FeSi-type RuGe
functional: DFT-HSE06
remark: doubtful: the step to a band edge, which was taken from another method's bands, may not hold here
computed band gap: 0.58 eV
observed: band gap = 0.15 eV (B20 cubic, ceramic, electrical resistivity)

ordered In0.25Ga0.25Al0.5Sb in I-42m, tetragonal
functional: DFT (LDA)
energy of formation: -0.16 eV/atom

ordered Ta0.5Nb0.5P in Imm2, orthorhombic, Ta-site Hf, 11.1% Hf substitution
functional: DFT-r2SCAN
lattice constant a: 3.327 Å
lattice constant b: 3.344 Å
lattice constant c: 11.47 Å
mean distance from the doped site to its 6 nearest neighbours: 2.577 Å
change in volume per atom: 0.739 %

2H-WSSe, 2D form, 2L
functional: r²SCAN+D3(BJ)
computed band gap: 1.05 eV
observed: WSSe (P3m1): optical gap = 1.9 eV (film, 1 layer, 0 K, photoluminescence)

ordered Ga0.25Al0.75N in P3m1, trigonal, (11-20)-oriented surface, film thickness 7.9 Å
functional: DFT-PBEsol
ionization energy: 5.72 eV

Ge1 Mg1 O3 in R32, rhombohedral
functional: HSE06@PBE
computed band gap: 4.43 eV
observed: Ge1 Mg1 O3 (Pbca): optical gap = 5.68 eV (polycrystal, 295 K, diffuse reflectance)

Se4 Sn1 V1 in P2/m, monoclinic, neutral Sn-on-vanadium antisite defect, simulation box of 24 atoms
functional: PBE+D3(BJ)
mean outward shift of the defect site's first shell of neighbours: 0.189 Å
largest shift of a host atom: 0.257 Å

Co1 Ge1 Ni1 Si1 in Pmm2, orthorhombic, (110)-oriented surface, film thickness 9.0 Å
functional: DFT-PBE
mean distance to the nearest neighbour: 2.343 Å
distance between the film's outermost nuclei: 6.927 Å
shortest distance between two atoms: 2.242 Å

Al1 As2 B1, film with its surfaces parallel to the (11-20) planes, ~9 Å slab cut parallel to {110} of the cubic parent structure, with P occupying the outermost As sites
functional: DFT-HSE06
computed band gap: 1.03 eV

TiSi3C4 in R3m
functional: DFT-PBEsol
lattice constant a: 3.128 Å
lattice constant c: 31.18 Å

F1 Hf1 N1 in F-43m, cubic, (110)-oriented surface, film thickness 5.4 Å
functional: DFT-PBEsol
surface energy: 1.30 J/m2

Hf1 S2 in P6_3/mmc, hexagonal, 2D form, 2L
functional: DFT (LDA)
cleavage energy: 0.19 J/m2

1T-PtS2, 2D form, 1 ML
functional: HSE06@PBE
electron affinity: 4.33 eV

Al9 Nb2 Ta1 in Immm, orthorhombic
functional: MACE-MPA-0 (machine-learned potential)
shear modulus (Hill average): 116.5 GPa
Young's modulus (Hill average): 281.4 GPa
Poisson's ratio (Hill average): 0.208
longitudinal speed of sound in a polycrystal: 7.591 km/s
transverse speed of sound in a polycrystal: 4.608 km/s
elastic Debye temperature: 609.6 K

Bi1 In1, film with its surfaces parallel to the (100) planes, ca. 12 Å thick
functional: DFT-PBEsol
work function: 4.11 eV

Ge1 Si1 W1 in Cmcm, orthorhombic, (100)-oriented surface, film thickness 9.3 Å
functional: DFT-PBEsol
remark: doubtful: it includes the strain energy of another functional's geometry
surface energy: 2.19 J/m2

layered Li2MnO3 in C2/m, neutral Mn-on-Li antisite (site 2 of 3), 36-atom cell
functional: DFT (LDA)
remark: doubtful: the moment doesn't fit the electron count, so bands are partly filled on this k-mesh
net spin moment of the cell: 4.987 μB
largest spin moment on one atom: 3.516 μB

Ge1 O6 Si2 in C2, monoclinic, neutral O vacancy (site 2 of 3), simulation box of 36 atoms
functional: DFT-PBE
mean outward shift of the defect site's first shell of neighbours: -0.277 Å
largest shift of a host atom: 0.581 Å

ordered GaTe0.5Se0.5 in P3m1, trigonal, neutral Ga vacancy (site 1 of 8), simulation box of 48 atoms
functional: PBE+D3(BJ)
remark: doubtful: the moment doesn't fit the electron count, so bands are partly filled on this k-mesh
computed widest gap near the Fermi level: 0.353 eV
computed gap between filled and empty levels: 0.000 eV
observed: GaTe0.5Se0.5 (alloy, monoclinic, C2/m): band gap = 1.8 eV (nanostructure, photoluminescence)

Ba2 La1 O6 Ta1 in C2/m, monoclinic, (010)-oriented surface, film thickness 9.1 Å
functional: DFT-PBEsol
ionization energy: 5.09 eV

Se1 V1 in P6_3/mmc, hexagonal
functional: PW91
remark: not the ground state
net moment: 0.99 μB/atom

Sb2 Se1 Te2 in R3m, rhombohedral, 2D form, 1 ML
functional: r²SCAN+D3(BJ)
computed smallest direct gap: 1.021 eV
observed: bulk Sb2 Se1 Te2 (alloy, R-3m): band gap = 0.42 eV (98 K, FTIR)

In4AlP3As2 in R3m
functional: PET-OMAD-S+D3(BJ) (machine-learned potential)
elastic constant C44: 25.31 GPa
Poisson's ratio (Hill average): 0.309
Vickers hardness (empirical estimate): 4.455 GPa
longitudinal speed of sound in a polycrystal: 4.670 km/s
transverse speed of sound in a polycrystal: 2.453 km/s
elastic Debye temperature: 280.5 K

zinc-blende Sn0.5Ge0.5, (110)-oriented surface, H-terminated 10.8 Å slab
functional: DFT-PBEsol
electron affinity: 3.93 eV